| compound | space group | case | method | remark | result | observed |
|---|---|---|---|---|---|---|
| MgZn3Hg2TeSSe4 | Cm | 1 + 1 superlattice | PET-OMAD-S (machine-learned potential) | - | elastic Debye temperature θD 197.5 K | - |
| IrCoSi | P4/nmm | - | v2-sregTM | doubtful: a missing or small moment may come from starting with too little spin, or none | reflectance R at λ = 589 nm 48.11 %; refractive index at 589 nm 3.363; 589 nm extinction coefficient 2.624; refractive index at 193 nm 2.058; 193 nm extinction coefficient 1.987 | - |
| NiPtCu6 | I4mm | 1 + 1 superlattice | DFT-PBEsol | - | volume per atom 11.7 A^3/atom | - |
| bcc Pd | - | - | r²SCAN-L | - | volume per atom 15.4 A^3/atom | Pd (Fm-3m): volume = 14.75 Å³/atom (diffraction) |
| orthorhombic NiFeTa3 | No. 67 | periodic 2/2 multilayer | DFT-HSE06 | - | computed VBM–CBM gap 0.00 eV | - |
| hexagonal AlB2 | No. 191 | - | DFT (LDA) | - | bulk modulus 194 GPa | bulk modulus = 170 GPa |
| cubic TaKO3 | No. 221 | - | DFT-PBEsol | doubtful: two programs disagree under PBEsol | absorption edge at α = 10 μm⁻¹ 2.890 eV; refractive index at 193 nm 0.844; 193 nm extinction coefficient 1.503 | refractive index = 2.24 (cubic perovskite, at 633 nm, 298 K) |
| CoPt2NiAl4 | Pmmm | - | DFT-HSE06 | - | computed VBM–CBM gap 0.00 eV | - |